With r2SCAN, we obtain for hollandite-type BaRu6O12 a total magnetic moment per atom of 0.00 μB/atom.

With LDA, we obtain for the (101) surface of Nb2N3 (Pnma) a surface energy γ of 2.01 J/m².

Calculations on BaLa12 (No. 147) with r2SCAN+rVV10 yield a total magnetic moment per atom of 0.01 μB/atom.

Calculations on the Sr3LaAl2Ta2O12 (210) surface (No. 224) with r2SCAN yield a surface energy γ of 1.38 J/m².

Calculations on CoNi2OsRh2IrPt3 (P4mm) with r2SCAN (remark: the magnetic order is undecided) yield a largest local moment of 2.22 μB, a saturation magnetisation μ_0M_s of 0.23 T, an unsigned degree of spin polarisation at EF of 28 % and an energy gain of the FM state over the most stable alternative spin configuration of -4 meV per magnetic atom.

With PBEsol, we obtain for Ti2Fe4GeSi (No. 123) a formation energy of -0.67 eV per atom.

Calculations on the KHf4Nb8C8Se8 (0001) surface (No. 156) with r2SCAN yield a surface energy γ of 0.18 J/m².

Calculations on LiCuCdGeS4 (No. 82) with r2SCAN's bands and phonons, by Fröhlich's formula yield a larger of the electron and hole Fröhlich coupling constants, using r2SCAN phonons of 1.0.

With r2SCAN, we obtain for LiZr2Ta2C3O2 (No. 166) a modulus of elasticity in shear of 110 GPa and a Young's modulus E of 277 GPa.

With r2SCAN, we obtain for Cr2GeO5 (No. 15) a volume of 9.8 Å³ per atom.

With r2SCAN+rVV10, we obtain for SnTe2 (No. 140) a theoretical density of 6.58 g/cm3, an energy relative to competing phases of 90 meV atom⁻¹, an atomization energy per atom of 2.93 eV per atom and a DOS at EF of 0.07 per eV per atom.

With r2SCAN, we obtain for BiRh2Te3 (Pc) a modulus of elasticity in shear of 56 GPa and a Young's modulus E of 141 GPa.

Calculations on Mn2Ti2F15 (P21) with r2SCAN+U+rVV10 yield a theoretical density of 3.16 g/cm3.

Calculations on MgSi4C4O (No. 160) with r2SCAN+rVV10 yield a formation energy of -0.82 eV per atom.

Calculations on Hg3Se2S (No. 9) with r2SCAN+rVV10 yield a volume of 27.8 Å³ per atom.

Calculations on CuVO3 (No. 161) (ion: O, by: vacancy, directions: 3) with r2SCAN+U (on a learned potential's structures, which DFT didn't relax again where its forces were small, with any size correction from that potential's own relaxations) yield an activation barrier for oxygen vacancy migration in three dimensions of 0.47 eV.

With r2SCAN, we obtain for Y2ZnSe4 (No. 166) a formation energy of -1.77 eV per atom.

With r2SCAN+U+rVV10, we obtain for the NaCuO2 (111) surface (No. 14) a surface energy γ of 0.99 J/m².

With r2SCANh, we obtain for FeSi-type RuSi (No. 198) a calculated band gap of 0.73 eV. In the lab, it shows a band gap of 0.31 eV (activated resistivity).

With HSE06, we obtain for tetragonal BaTiO3 (P4mm) a calculated band gap of 3.37 eV. In experiments on BaTiO3 (P4mm), the band gap is 3.1 eV (bulk).

With r2SCAN, we obtain for Cs5Mo4AsO16 (No. 2) (non-spin-polarized) a volume of 20.5 Å³ per atom.

Calculations on zircon-type CeSiO4 with HSE06 yield a calculated band gap of 3.19 eV.

Calculations on RuOsTe4 (No. 14) with r2SCAN+rVV10 yield a formation energy of -0.28 eV per atom.

Calculations on Ru4TeSe7 (No. 6) with the study of doping limits (r2SCAN+rVV10, against HSE06's band edges) yield an n-type doping limit (E_CBM − EF) of -0.39 eV and a p-type doping limit above the VBM of 0.09 eV.

Calculations on AgCo2Se4 (No. 227) with r2SCAN+rVV10 yield a formation energy of -0.29 eV per atom.

Calculations on the AlTe (0001) surface (No. 194) (against: TiO2) with r2SCAN+rVV10 yield an E_vac − E_VBM (semilocal DFT) of 4.65 eV and an electron affinity χ from a semilocal functional of 3.91 eV.

Calculations on BeThN2 (No. 62) with r2SCANh yield a calculated minimum direct band gap of 2.75 eV, a theoretical density of 8.75 g/cm3 and an energy relative to competing phases of 59 meV atom⁻¹. When BeThN2 (hexagonal) is measured, the density is 9.464 g/cm³ (X-ray density).

With r2SCAN, we obtain for the Heusler Ni2ZnGe (110) surface (non-spin-polarized) an E_vac − EF of 4.79 eV.

With r2SCAN+U, we obtain for Ni16Si7PoO32 (No. 215) an energy gain of the FM state over the most stable alternative spin configuration of -3 meV per magnetic atom.

Calculations on V6MoSe11S3 (No. 146) with r2SCAN+rVV10 yield a theoretical density of 5.43 g/cm3, an energy relative to competing phases of 36 meV atom⁻¹ and an atomization energy per atom of 4.41 eV per atom.

With r2SCAN, we obtain for FeCo8 (No. 139) a B0 of 205 GPa.

With r2SCAN, we obtain for Ga3F8 (No. 9) a formation energy of -2.79 eV per atom.